First-principles data

Ag1 K2 Sb1 (space group Cmcm, no. 63) by r²SCAN -> volume per atom 34 Å3/atom [experiment: Ag1 K2 Sb1 (C2221): volume = 33.97 Å³/atom (diffraction)]
As1 N1 (space group Cm, no. 8) by PET-OMat-S+D3(BJ) (machine-learned potential) -> volume per atom 24 Å3/atom
wolframite InTaO4 (space group P2/c) by PET-MAD-S 1.6 (machine-learned potential) -> volume per atom 12 Å3/atom [experiment: volume = 11.98 Å³/atom (diffraction)]
Pd1 Sn1 (space group P63/mmc, no. 194) by AM05 -> volume per atom 20 Å3/atom [experiment: Pd1 Sn1 (Pnma): volume = 18.74 Å³/atom (diffraction)]
ScNbO4 (space group F-43m) by vdW-DF3-opt1 -> volume per atom 28 Å3/atom
Al1 As4 In3 (space group R3m, no. 160) by r²SCAN -> volume per atom 27 Å3/atom
C1 V1 Zr2 (space group P-6m2, no. 187) by BEEF-vdW -> volume per atom 16 Å3/atom
Al4 As2 B1 Sb3 (space group R3m, no. 160) by SevenNet-0 (machine-learned potential) -> volume per atom 25 Å3/atom
Al1 Ni1 P1 Se1 (space group R3m, no. 160) by PET-OMat-S (machine-learned potential) -> volume per atom 20 Å3/atom
As1 Ta1 (space group I41md, no. 109) by HISS -> volume per atom 17 Å3/atom
F4 Sn1 (space group I-43m, no. 217), external pressure of 6 GPa by rVV10 -> volume per atom 12 Å3/atom [experiment: F4 Sn1 (I4/mmm) at ambient pressure: volume = 13.01 Å³/atom (diffraction)]
SrV2O6 (space group C2/m) by CHGNet 0.3.0 (machine-learned potential) -> volume per atom 17 Å3/atom [experiment: SrV2O6 (Pnma): volume = 12.49 Å³/atom (diffraction)]
NaSrInF6 (space group P312) by rMS-RPBEl -> volume per atom 17 Å3/atom
Cu1 S1 Sb1 Si1 (space group R3m, no. 160) by GGA-PBEsol -> volume per atom 21 Å3/atom
chalcopyrite AgGaTe2 by HSE -> volume per atom 31 Å3/atom [experiment: volume = 29.51 Å³/atom (diffraction)]
Nb1 Pt2 (space group Immm, no. 71), (001) plane strained biaxially by -0.8% by r²SCAN -> volume per atom 16 Å3/atom [experiment: unstrained Nb1 Pt2 (Immm): volume = 15.60 Å³/atom (diffraction)]